Q: What does r2SCAN give for Cd3ZnSe4 [P-43m]?
A: The compression modulus is 55 GPa.

When CuAlTe2 (I-42d) is measured, the band gap is 2.06 eV, the band gap is 2.06 eV and the density is 5.5 g/cm³ (chalcopyrite).
Task: estimate the B3LYP result for tetragonal CuAlTe2 [I-42d, #122].
Answer: calculated E_g (direct) 2.29 eV, calculated band gap with SOC 2.09 eV, density 4.94 g/cc and energy above the lowest-energy combination of other phases -89 meV atom⁻¹

Task: estimate the r2SCAN, from the optical spectrum result for Er6MnTe2 [P-62m].
Answer: plasma frequency of the conduction electrons 1.80 eV

Task: estimate the HSE06 result for hexagonal NaBeAs [P63/mmc, #194].
Answer: calculated E_g (direct) 2.25 eV